First-principles data

β-GaS; r²SCAN+rVV10; phononic thermal conductivity κph parallel to the crystallographic a axis at 300 K from the BTE at the r2SCAN level: 39.53 W m⁻¹ K⁻¹; b-axis lattice thermal conductivity at 300 K from the Boltzmann transport equation with r2SCAN: 39.53 W m⁻¹ K⁻¹; lattice thermal conductivity along [001] at 300 K obtained by solving the BTE with r2SCAN force constants: 2.22 W m⁻¹ K⁻¹; phonon mean free path at which the normalized cumulative κL reaches 0.5 (BTE with r2SCAN, T = 300 K): 140.2 nm; r2SCAN-BTE orientationally averaged lattice thermal conductivity at 300 K in the isotopically pure limit: 29.06 W m⁻¹ K⁻¹; relative weight of four-phonon processes in the scattering of heat-conducting phonons at 300 K (r2SCAN Boltzmann transport): 10.5 % [expt.: thermal conductivity 10 W/(m K) (single crystal, in the basal plane, 295 K, steady-state heat flow)]
monoclinic CaGe₄O₉ [#5]; r2SCAN; phononic thermal conductivity κph parallel to the crystallographic a axis at 300 K from the BTE at the r2SCAN level: 4.15 W m⁻¹ K⁻¹; b-axis lattice thermal conductivity at 300 K from the Boltzmann transport equation with r2SCAN: 3.14 W m⁻¹ K⁻¹; lattice thermal conductivity along [001] at 300 K obtained by solving the BTE with r2SCAN force constants: 7.67 W m⁻¹ K⁻¹; phonon mean free path at which the normalized cumulative κL reaches 0.5 (BTE with r2SCAN, T = 300 K): 24.4 nm; r2SCAN-BTE orientationally averaged lattice thermal conductivity at 300 K in the isotopically pure limit: 4.78 W m⁻¹ K⁻¹; relative weight of four-phonon processes in the scattering of heat-conducting phonons at 300 K (r2SCAN Boltzmann transport): 5.3 %
wolframite InTaO₄; r2SCAN; phononic thermal conductivity κph parallel to the crystallographic a axis at 300 K from the BTE at the r2SCAN level: 12.71 W m⁻¹ K⁻¹; b-axis lattice thermal conductivity at 300 K from the Boltzmann transport equation with r2SCAN: 9.54 W m⁻¹ K⁻¹; lattice thermal conductivity along [001] at 300 K obtained by solving the BTE with r2SCAN force constants: 16.01 W m⁻¹ K⁻¹; phonon mean free path at which the normalized cumulative κL reaches 0.5 (BTE with r2SCAN, T = 300 K): 49.0 nm; r2SCAN-BTE orientationally averaged lattice thermal conductivity at 300 K in the isotopically pure limit: 12.77 W m⁻¹ K⁻¹; relative weight of four-phonon processes in the scattering of heat-conducting phonons at 300 K (r2SCAN Boltzmann transport): 3.7 %
Sc2GeO5 [P21/c]; r2SCAN; phononic thermal conductivity κph parallel to the crystallographic a axis at 300 K from the BTE at the r2SCAN level: 1.95 W m⁻¹ K⁻¹; b-axis lattice thermal conductivity at 300 K from the Boltzmann transport equation with r2SCAN: 2.19 W m⁻¹ K⁻¹; lattice thermal conductivity along [001] at 300 K obtained by solving the BTE with r2SCAN force constants: 2.22 W m⁻¹ K⁻¹; phonon mean free path at which the normalized cumulative κL reaches 0.5 (BTE with r2SCAN, T = 300 K): 7.0 nm; r2SCAN-BTE orientationally averaged lattice thermal conductivity at 300 K in the isotopically pure limit: 2.12 W m⁻¹ K⁻¹; relative weight of four-phonon processes in the scattering of heat-conducting phonons at 300 K (r2SCAN Boltzmann transport): 17.1 %
ZrGe2O6 [P-31m]; r2SCAN; phononic thermal conductivity κph parallel to the crystallographic a axis at 300 K from the BTE at the r2SCAN level: 17.75 W m⁻¹ K⁻¹; b-axis lattice thermal conductivity at 300 K from the Boltzmann transport equation with r2SCAN: 17.75 W m⁻¹ K⁻¹; lattice thermal conductivity along [001] at 300 K obtained by solving the BTE with r2SCAN force constants: 15.90 W m⁻¹ K⁻¹; phonon mean free path at which the normalized cumulative κL reaches 0.5 (BTE with r2SCAN, T = 300 K): 54.0 nm; r2SCAN-BTE orientationally averaged lattice thermal conductivity at 300 K in the isotopically pure limit: 17.56 W m⁻¹ K⁻¹; relative weight of four-phonon processes in the scattering of heat-conducting phonons at 300 K (r2SCAN Boltzmann transport): 2.3 %
cubic ordered Mg₀.₇₅Cd₀.₂₅Se [#215]; r2SCAN; phononic thermal conductivity κph parallel to the crystallographic a axis at 300 K from the BTE at the r2SCAN level: 9.35 W m⁻¹ K⁻¹; b-axis lattice thermal conductivity at 300 K from the Boltzmann transport equation with r2SCAN: 9.35 W m⁻¹ K⁻¹; lattice thermal conductivity along [001] at 300 K obtained by solving the BTE with r2SCAN force constants: 9.35 W m⁻¹ K⁻¹; phonon mean free path at which the normalized cumulative κL reaches 0.5 (BTE with r2SCAN, T = 300 K): 105.2 nm; r2SCAN-BTE orientationally averaged lattice thermal conductivity at 300 K in the isotopically pure limit: 9.79 W m⁻¹ K⁻¹; relative weight of four-phonon processes in the scattering of heat-conducting phonons at 300 K (r2SCAN Boltzmann transport): 15.6 %
rhombohedral Ca₂PCl [#166]; r²SCAN+rVV10; phononic thermal conductivity κph parallel to the crystallographic a axis at 300 K from the BTE at the r2SCAN level: 3.22 W m⁻¹ K⁻¹; b-axis lattice thermal conductivity at 300 K from the Boltzmann transport equation with r2SCAN: 3.22 W m⁻¹ K⁻¹; lattice thermal conductivity along [001] at 300 K obtained by solving the BTE with r2SCAN force constants: 2.00 W m⁻¹ K⁻¹; phonon mean free path at which the normalized cumulative κL reaches 0.5 (BTE with r2SCAN, T = 300 K): 7.7 nm; r2SCAN-BTE orientationally averaged lattice thermal conductivity at 300 K in the isotopically pure limit: 2.87 W m⁻¹ K⁻¹; relative weight of four-phonon processes in the scattering of heat-conducting phonons at 300 K (r2SCAN Boltzmann transport): 26.2 %
orthorhombic La₂GeP [#63]; r2SCAN (remark: without scattering by electrons; metallic, and in good metals electrons carry most of the heat; the lattice part leaves out scattering by electrons, so may be too high); phononic thermal conductivity κph parallel to the crystallographic a axis at 300 K from the BTE at the r2SCAN level: 6.77 W m⁻¹ K⁻¹; b-axis lattice thermal conductivity at 300 K from the Boltzmann transport equation with r2SCAN: 2.37 W m⁻¹ K⁻¹; lattice thermal conductivity along [001] at 300 K obtained by solving the BTE with r2SCAN force constants: 4.93 W m⁻¹ K⁻¹; r2SCAN-BTE orientationally averaged lattice thermal conductivity at 300 K in the isotopically pure limit: 4.73 W m⁻¹ K⁻¹; r2SCAN Boltzmann-transport lattice thermal conductivity κl along the best-conducting direction at 300 K: 6.77 W m⁻¹ K⁻¹
triclinic Sr₂La₂MgTi₃O₁₂ [#1]; r2SCAN; phononic thermal conductivity κph parallel to the crystallographic a axis at 300 K from the BTE at the r2SCAN level: 2.54 W m⁻¹ K⁻¹; b-axis lattice thermal conductivity at 300 K from the Boltzmann transport equation with r2SCAN: 2.44 W m⁻¹ K⁻¹; lattice thermal conductivity along [001] at 300 K obtained by solving the BTE with r2SCAN force constants: 2.17 W m⁻¹ K⁻¹; phonon mean free path at which the normalized cumulative κL reaches 0.5 (BTE with r2SCAN, T = 300 K): 4.9 nm; r2SCAN-BTE orientationally averaged lattice thermal conductivity at 300 K in the isotopically pure limit: 2.39 W m⁻¹ K⁻¹; relative weight of four-phonon processes in the scattering of heat-conducting phonons at 300 K (r2SCAN Boltzmann transport): 13.4 %
Al4SiC4 [P63mc]; r²SCAN+rVV10; phononic thermal conductivity κph parallel to the crystallographic a axis at 300 K from the BTE at the r2SCAN level: 33.59 W m⁻¹ K⁻¹; b-axis lattice thermal conductivity at 300 K from the Boltzmann transport equation with r2SCAN: 33.59 W m⁻¹ K⁻¹; lattice thermal conductivity along [001] at 300 K obtained by solving the BTE with r2SCAN force constants: 20.79 W m⁻¹ K⁻¹; phonon mean free path at which the normalized cumulative κL reaches 0.5 (BTE with r2SCAN, T = 300 K): 48.7 nm; r2SCAN-BTE orientationally averaged lattice thermal conductivity at 300 K in the isotopically pure limit: 29.57 W m⁻¹ K⁻¹; relative weight of four-phonon processes in the scattering of heat-conducting phonons at 300 K (r2SCAN Boltzmann transport): 3.0 %
cubic DyNiBi [#216]; r2SCAN; phononic thermal conductivity κph parallel to the crystallographic a axis at 300 K from the BTE at the r2SCAN level: 10.48 W m⁻¹ K⁻¹; b-axis lattice thermal conductivity at 300 K from the Boltzmann transport equation with r2SCAN: 10.48 W m⁻¹ K⁻¹; lattice thermal conductivity along [001] at 300 K obtained by solving the BTE with r2SCAN force constants: 10.48 W m⁻¹ K⁻¹; phonon mean free path at which the normalized cumulative κL reaches 0.5 (BTE with r2SCAN, T = 300 K): 32.7 nm; r2SCAN-BTE orientationally averaged lattice thermal conductivity at 300 K in the isotopically pure limit: 10.58 W m⁻¹ K⁻¹; relative weight of four-phonon processes in the scattering of heat-conducting phonons at 300 K (r2SCAN Boltzmann transport): 7.2 %
Zn2VN3 [Cmc21]; r2SCAN; phononic thermal conductivity κph parallel to the crystallographic a axis at 300 K from the BTE at the r2SCAN level: 27.16 W m⁻¹ K⁻¹; b-axis lattice thermal conductivity at 300 K from the Boltzmann transport equation with r2SCAN: 27.00 W m⁻¹ K⁻¹; lattice thermal conductivity along [001] at 300 K obtained by solving the BTE with r2SCAN force constants: 28.63 W m⁻¹ K⁻¹; phonon mean free path at which the normalized cumulative κL reaches 0.5 (BTE with r2SCAN, T = 300 K): 290.3 nm; r2SCAN-BTE orientationally averaged lattice thermal conductivity at 300 K in the isotopically pure limit: 28.58 W m⁻¹ K⁻¹; relative weight of four-phonon processes in the scattering of heat-conducting phonons at 300 K (r2SCAN Boltzmann transport): 6.1 %